DFT results

With PET-OMat-S (machine-learned potential), we obtain for In5P3As2 (space group R3m, no. 160) ((0001) biaxial strain, ε = +1.2%) a strain-induced change in total energy of 2.781 meV per atom and a mean in-plane stress (negative in compression) of 1.336 GPa.
Calculations on CdHgZr2S6 (space group R32) with DFT-PBEsol (remark: doubtful) yield a directionally averaged hole effective mass (harmonic mean) of 0.842 m₀.
Calculations on Se (space group P3121, no. 152) (at 4 GPa) with PBE+D4 yield an enthalpy with the P3221 phase taken as zero of 0.000 meV per atom.
Calculations on Rb2CuFeF6 (space group I4/mmm, no. 139) with PBE+U yield an a-axis length of 6.358 Å and a cell length c of 7.941 Å.
Calculations on Ni6Ge2P (space group P-62m) (+2% biaxial strain in the (0001) plane) with DFT-PBEsol yield an a-axis length of 6.222 Å, a cell length c of 3.059 Å, a mass density of 8.556 g/cm³, a mean NN distance of 2.296 Å, a minimum distance from P to its nearest neighbors of 2.213 Å and a distance from phosphorus to the furthest atom in its first coordination sphere of 2.371 Å.
With PET-OMat-S (machine-learned potential), we obtain for BaBSiH (space group P3m1, no. 156) a G_VRH of 54.90 GPa, an isotropic Young's modulus in the Voigt–Reuss–Hill (VRH) scheme of 125.2 GPa, a second-order elastic constant C11 of 140.8 GPa, a second-order elastic constant C12 of 5.27 GPa, a second-order elastic constant C13 of 34.40 GPa and a second-order elastic constant C33 of 94.01 GPa.
With PBE+D3(BJ), we obtain for AuAgBrI (space group P3m1, no. 156) a calculated smallest valence-to-conduction band gap at the same k-point of 0.280 eV.
With rVV10, we obtain for ReAg2Cl6 (space group R-3, no. 148) (remark: not the ground state) a wavenumber of the lowest-lying optical phonon at the Brillouin zone centre (negative if imaginary) of 17.19 cm⁻¹.
With DFT-PBE, we obtain for SiGe (space group P-6m2, no. 187) a B0 of 74 GPa.
Calculations on MoReS2Se2 (space group P-6m2, no. 187) ([1-100] axis strained uniaxially by +1%) with r2SCAN+D3(BJ) yield a density of states within about 0.2 eV of the Fermi energy of 0.407 states/eV per atom.
Calculations on Ge2VSbTe5 (space group P3m1, no. 156) with PET-OMat-S (machine-learned potential) (remark: doubtful: it includes the strain energy of another functional's geometry) yield an E_f of -0.1 eV/atom.
Calculations on Fe4Co (space group R-3m, no. 166) ((0001) biaxial strain, ε = -3.6%) with DFT-PBEsol (remark: doubtful) yield a strain perpendicular to the (0001) plane of 1.630 %.
Calculations on SnGeS2 (space group Pmn21, no. 31) with DFT (LDA) yield a G_VRH of 29.12 GPa, an isotropic Young's modulus in the Voigt–Reuss–Hill (VRH) scheme of 72.25 GPa and a Poisson's ratio (Voigt–Reuss–Hill average) of 0.241.
With DFT-PBEsol, we obtain for In3ScO6 (space group R3, no. 146) (remark: doubtful) a directionally averaged hole effective mass (harmonic mean) of 1.975 m₀.
Calculations on rocksalt PbTe (space group Fm-3m, no. 225) ([001] axis strained uniaxially by +2.4%) with GFN1-xTB (tight binding) yield a strain-induced change in total energy of 15.96 meV per atom and an axial stress under uniaxial loading (tensile positive) of 6.728 GPa.
Calculations on Ge3SiO8 (space group Immm, no. 71) with DFT-PBEsol yield a total energy with respect to the Cmmm-ordered phase of 4.853 meV per atom.
With mBJ, we obtain for Li2MnV3O8 (space group R3m, no. 160) (at 4 GPa) a net magnetization of 0.6 μ_B/atom.
With PET-OMAD-S (machine-learned potential), we obtain for BeTe (space group F-43m, no. 216) a B0 of 58 GPa. In experiments on it, the bulk modulus is 66.8 GPa (zinc blende (B3), powder, 300 K).
With DFT (LDA), we obtain for beta-InSe a volume of 28 Å^3/atom.
With DFT-r2SCAN, we obtain for AgAuF4 (space group I4/mcm, no. 140) ((001) biaxial strain, ε = +1%) a calculated bandgap of 1.1 eV.
Calculations on ZrWNi (space group Imma, no. 74) (magnetic ordering: ferromagnetic) with DFT-r2SCAN (remark: doubtful) yield a volume of 16 Å^3/atom.
Calculations on Ga5AlP6 (space group Pm) (+3% biaxial strain in the (001) plane, other dimensions held) with GFN1-xTB (tight binding) yield a strain-induced change in total energy of 19.66 meV per atom and a mean in-plane stress (negative in compression) of 4.377 GPa.
With PET-MAD-S 1.6+D3(BJ) (machine-learned potential), we obtain for α2-Ti3Ga a wavenumber of the lowest-lying optical phonon at the Brillouin zone centre (negative if imaginary) of 139.3 cm⁻¹.
With DFT-r2SCAN, we obtain for Hf2Nb2Mo2C5 (space group Cm, no. 8) ((001) biaxial strain, ε = -1.6%) a distance from niobium to the furthest atom in its first coordination sphere of 2.273 Å and a strain perpendicular to the (001) plane of 1.014 %.
With PET-OMAD-S (machine-learned potential), we obtain for GaAlAsSb (space group P3m1, no. 156) a G_VRH of 29.99 GPa, an isotropic Young's modulus in the Voigt–Reuss–Hill (VRH) scheme of 76.23 GPa, a second-order elastic constant C11 of 97.52 GPa, a second-order elastic constant C12 of 38.37 GPa, a second-order elastic constant C13 of 27.88 GPa and a second-order elastic constant C33 of 116.1 GPa.
With DFT-PBEsol, we obtain for Pd3Cu (space group Cmmm) (-1.6% biaxial strain in the (001) plane) a distance from copper to the furthest atom in its first coordination sphere of 2.753 Å and a strain perpendicular to the (001) plane of 1.750 %.
With DFT-PBE, we obtain for In2AsSb (space group P3m1, no. 156) a G_VRH of 20.58 GPa, an isotropic Young's modulus in the Voigt–Reuss–Hill (VRH) scheme of 52.94 GPa, a second-order elastic constant C11 of 70.16 GPa, a second-order elastic constant C12 of 30.53 GPa, a second-order elastic constant C13 of 21.39 GPa and a second-order elastic constant C33 of 84.66 GPa.
With revPBE, we obtain for SnSi3 (space group P3m1, no. 156) ((0001) biaxial strain, ε = -1.6%) a strain-induced change in total energy of 6.128 meV per atom and a mean in-plane stress (negative in compression) of -2.583 GPa.
Calculations on SnHfO4 (space group Cmmm, no. 65) with DFT-PBEsol yield a volume of 12 Å^3/atom.
Calculations on Cd3Zn3S5Se (space group P3m1, no. 156) with DFT-PBE (remark: doubtful: it includes the strain energy of another functional's geometry) yield an E_f of -0.7 eV/atom.
Calculations on CsVBr3 (space group P63/mmc, no. 194) (+4.5% (10-10) biaxial strain, out-of-plane dimension fixed) with DFT-PBE (remark: not the ground state) yield a maximum spin magnetic moment on a single atom of 3.176 Bohr magnetons. In the lab, unstrained CsVBr3 (P63/mmc) shows an ordered moment of 1.87 μB (for V, at a low temperature, by neutron scattering).
Calculations on Pd with EAM (force field) yield a B0 of 196 GPa. When it is measured, the bulk modulus is 180.8 GPa (fcc).